DFT results

nickel disilicide [Fm3̄m], (331) facet, outer planes as cut: Si/Si/Ni/Si at depths of 0.0/0.6/0.9/1.2 Å
functional: RPBE//rev-vdW-DF2
remark: not checked against measurements
work function Φ: 4.80 eV
experimental value: NiSi2 (Fm-3m): work function 5.03 eV

platinum silicide [Pnma], (111) facet, outer planes as cut: Pt/Si/Pt/Si2 at depths of 0.0/0.8/1.1/1.2 Å, axes: 5.7 × 3.6 × 6.0 Å
functional: RPBE//rev-vdW-DF2
remark: not checked against measurements
work function Φ: 4.90 eV
experimental value: PtSi (Pnma): work function 5.4 eV (approximate mid-value of reported values)

HfSi [Pnma], (111) surface, outer planes as cut: Si/Hf/Si/Si at depths of 0.0/0.1/0.8/1.2 Å, axes: 6.9 × 3.8 × 5.2 Å
functional: optB88-vdW//rev-vdW-DF2
remark: not checked against measurements
work function Φ: 4.34 eV

Ti/Cu(111) surface alloy with 0.25 ML Ti in the top layer
functional: DFT (PBEsol)
remark: the added element's arrangement is assumed
work function Φ: 4.35 eV

Al/Co(0001) surface alloy with 0.25 ML Al in the top layer
functional: RPBE
remark: the added element's arrangement is assumed
work function Φ: 4.57 eV

Ni2Si [Pnma], (101) surface, outer planes as cut: Ni/Si/Si/Ni at depths of 0.0/0.3/1.1/1.3 Å, axes: 5.0 × 3.7 × 7.0 Å
functional: optB88-vdW//rev-vdW-DF2
remark: not checked against measurements
work function Φ: 4.67 eV
experimental value: Ni2Si (Pnma): work function 4.79 eV (polycrystal)

niobium disilicide [P6₄22], (101̄2) facet, outer planes as cut: Nb/Nb/Si/Si at depths of 0.0/0.4/0.5/0.8 Å
functional: rev-vdW-DF2
remark: not checked against measurements
work function Φ: 3.99 eV
experimental value: NbSi2 (P6222): work function 4.34 eV

TiSi [Pnma], (100) surface, outer planes as cut: Ti/Ti/Si/Si at depths of 0.0/1.0/1.8/2.4 Å, axes: 6.5 × 3.6 × 5.0 Å
functional: rev-vdW-DF2
remark: not checked against measurements
work function Φ: 3.88 eV

CoSi2, (375) surface, fluorite structure, unreconstructed, terrace ending in a whole Si-Co-Si layer, vicinal to (111), second lowest-energy edge termination in PBEsol at midway chemical potentials, whose least coordinated atom is Si with 5 neighbours, stoichiometric
functional: DFT (PBEsol)
remark: not checked against measurements
work function Φ: 4.92 eV

TiSi2 [Fddd], (131) surface, outer planes as cut: TiSi2/TiSi2/TiSi2/TiSi2 at depths of 0.0/0.6/2.3/2.9 Å, axes: 4.8 × 8.3 × 8.5 Å
functional: rev-vdW-DF2
remark: not checked against measurements
work function Φ: 4.37 eV
experimental value: TiSi2 (Fddd): work function 3.95 eV

(0001) facet of Ru
functional: RPBE
work function Φ: 4.85 eV

CoSi [P213], (201) surface, outer planes as cut: Co/Si/Si/Si at depths of 0.0/0.2/0.4/0.8 Å
functional: optB88-vdW//rev-vdW-DF2
remark: not checked against measurements
work function Φ: 4.76 eV
experimental value: CoSi (P213): work function 4.87 eV (polycrystal)

Rh [Fm-3m], (112) surface, unreconstructed, vicinal to (111)
functional: r²SCAN+rVV10 on rescaled PBEsol geometries
remark: not checked against measurements
work function Φ: 4.90 eV
experimental value: Rh (Fm-3m): work function 5 eV

VSi2 [P6222], (10-13) surface, outer planes as cut: V2/Si/Si2/V at depths of 0.0/0.3/0.6/0.9 Å
functional: rev-vdW-DF2
remark: not checked against measurements
work function Φ: 4.01 eV
experimental value: VSi2 (P6222): work function 3.2 eV (298 K)

Ir(111) under 3% of biaxial tension
functional: r²SCAN+rVV10
remark: the program warned about an electronic state
work function Φ: 5.58 eV

nickel monoaluminide [Pm3̄m], (501) facet, unreconstructed, vicinal to Al-terminated (100), most stable step-edge termination (PBEsol, mid-range chemical potentials), lowest-coordinated atom 8-fold Al, deficit of 0.5 Al atoms per period relative to bulk plus terraces
functional: r²SCAN+rVV10 on rescaled PBEsol geometries
remark: not checked against measurements
work function Φ: 4.21 eV
experimental value: NiAl (Pm-3m): work function 4.8 eV (single crystal, (110) face)

iridium monosilicide [Pnma], (102) facet, outer planes as cut: Si/Ir/Si/Si at depths of 0.0/0.3/0.4/0.7 Å, axes: 5.6 × 3.3 × 6.3 Å
functional: rev-vdW-DF2
remark: not checked against measurements
work function Φ: 4.96 eV
experimental value: IrSi (Pnma): work function 5.08 eV (photoemission in UHV)

Nb [Im-3m], (110) surface, unreconstructed
functional: LDA on rescaled PBEsol geometries
remark: not checked against measurements
work function Φ: 4.78 eV
experimental value: work function 4.63 eV ((110) face)

Ta [Im-3m], (9 9 -2) surface, unreconstructed, vicinal to (110)
functional: DFT (PBEsol)
remark: not checked against measurements
work function Φ: 4.52 eV

Al5 W1 [P6₃22], (101̄0) facet, outer planes as cut: Al4/Al3W/Al3W/Al4 at depths of 0.0/1.4/2.8/4.2 Å
functional: optB88-vdW//rev-vdW-DF2
remark: not checked against measurements
work function Φ: 3.96 eV

molybdenum [Im3̄m], (3 2 1̄) free surface, miscut from (110), without reconstruction
functional: LDA on rescaled PBEsol geometries
remark: not checked against measurements
work function Φ: 4.49 eV

diplatinum silicide [I4/mmm], (001) facet, outer planes as cut: Si/Pt2/Si/Pt2 at depths of 0.0/1.5/3.0/4.5 Å, axes: 4.0 × 4.0 × 6.0 Å
functional: optB88-vdW//rev-vdW-DF2
remark: not checked against measurements
work function Φ: 5.07 eV
experimental value: Pt2Si (I4/mmm): work function 5.6 eV (approximate mid-value of reported values)

metallic lead [Fm3̄m], (332) facet, miscut from (111), without reconstruction
functional: DFT (PBEsol)
remark: not checked against measurements
work function Φ: 3.82 eV
experimental value: Pb (Fm-3m): work function 4 eV (value at 0 K)

Pd2Si [P-62m], (10-11) surface, outer planes as cut: Pd/Pd/Si/PdSi at depths of 0.0/0.5/0.7/1.2 Å
functional: optB88-vdW//rev-vdW-DF2
remark: not checked against measurements
work function Φ: 4.86 eV
experimental value: Pd2Si (P-62m): work function 5.1 eV (approximate mid-value of reported values)